First-principles data

compound & space group & method & remark & result & lab value \\
\hline
K2AgBS3 & C2/c, no. 15 & r²SCAN+rVV10 & - & average volume per atom 26 Å³/atom & - \\
BeVO2 & P3m1 & r²SCAN+U & - & average volume per atom 9 Å³/atom & - \\
RbBeB3O6 & P1, no. 1 & r²SCAN+rVV10 & - & shear modulus 24.1 GPa; Young's modulus (Y) 59 GPa & - \\
HfTaW6Mo & P-3m1, no. 164 & r²SCAN & - & enthalpy of formation 0.0 eV atom⁻¹ & - \\
Rb2SCl6 & Fm-3m, no. 225 & r²SCAN+rVV10 & - & total magnetic moment per atom 0.0 Bohr magnetons per atom & - \\
KLiSe & P4/nmm, no. 129 & GGA-PBE & - & shear modulus 15.3 GPa; Young's modulus (Y) 38 GPa & - \\
AgNiCl4 & P2/m & r²SCAN+U+rVV10 & - & theoretical Eg (direct) 0.33 eV & - \\
HfF4 & I4/mmm, no. 139 & r²SCAN+rVV10 & - & bulk elastic modulus 74 GPa & - \\
chalcopyrite TlAgSe2 & - & HSE & - & theoretical electronic band gap 0.0 eV & TlAgSe2 (phase not stated): band gap 0.72 eV \\
Mg4Fe3O7 & R3, no. 146 & r²SCAN+rVV10 & - & mass per unit volume 4.76 g/cm3; E_hull (compound itself excluded from the hull) 75 meV/atom; crystal binding energy relative to isolated atoms 5.28 eV atom⁻¹ & - \\
Rb2RhO2 & C2/m, no. 12 & r²SCAN & - & mass per unit volume 4.53 g/cm3; crystal binding energy relative to isolated atoms 3.59 eV atom⁻¹ & - \\
La2Cu2Al & P4/mbm & r²SCAN & - & mass per unit volume 6.18 g/cm3; E_hull (compound itself excluded from the hull) 45 meV/atom; crystal binding energy relative to isolated atoms 4.11 eV atom⁻¹; electronic DOS g(EF) 0.68 per eV per atom & - \\
K2Mn3V8O17 & C2, no. 5 & r²SCAN+U & the magnetic order is undecided & maximum on-site magnetic moment 4.01 μB; μ_0M_s 0.41 T; energy change from FM to the most stable non-FM ordering -2 meV per magnetic atom & - \\
MgGa2Te4 & I-4, no. 82 & r²SCAN+rVV10 & - & average volume per atom 32 Å³/atom & - \\
KNiCoF6 & P2/m, no. 10 & r²SCAN+U & - & total magnetic moment per atom 0.0 Bohr magnetons per atom & - \\
Fe2NiPd2Pt3 & Pmm2, no. 25 & r²SCAN & - & theoretical electronic band gap 0.0 eV & - \\
CsFeS2 & Immm, no. 71 & r²SCAN+rVV10 & - & enthalpy of formation -1.1 eV atom⁻¹ & - \\
half-Heusler YPdSb & F-43m, no. 216 & r²SCAN & - & average volume per atom 24 Å³/atom & - \\
BaCuInP2 & I-4m2, no. 119 & r²SCAN+rVV10 & - & total magnetic moment per atom 0.0 Bohr magnetons per atom & - \\
Cs2Se & Fm-3m & GGA-PBE & - & total magnetic moment per atom 0.0 Bohr magnetons per atom & - \\
SrMgSn & Pnma, no. 62 & GGA-PBE & - & bulk elastic modulus 36 GPa & - \\
FeAsO4 & Cmmm & r²SCAN+U & - & enthalpy of formation -1.5 eV atom⁻¹ & FeAsO4 (P21/c): formation enthalpy -899 kJ/mol (298.15 K, calorimetry) \\
NaNbSe2 & P-6m2, no. 187 & r²SCAN & - & average volume per atom 21 Å³/atom & NaNbSe2 (P63/mmc): volume 20.10 Å³/atom (diffraction) \\
AgYTe2 & P-421m, no. 113 & r²SCAN+rVV10 & - & average volume per atom 29 Å³/atom & - \\